First-principles data

With r2SCAN, we obtain for CaMn2P2 [P-3m1, No. 164] a calculated band gap of 0.00 eV. With PBEsol, we obtain for PtNi3Al4 [Im-3m, No. 229] a formation energy of -0.72 eV per atom. Calculations on beta-tellurium(IV) oxide [Pbca, No. 61] (-0.8% uniaxial strain along [001]) with PET-OMat-S+D3(BJ) (machine-learned potential) yield a volume of 15.1 Å³ per atom. Measurements on unstrained TeO2 (Pbca) find a volume of 15.36 Å³/atom (diffraction). Calculations on Zr2SnSe6 [C2/m, No. 12] with rev-vdW-DF2 yield a volume of 26.5 Å³ per atom.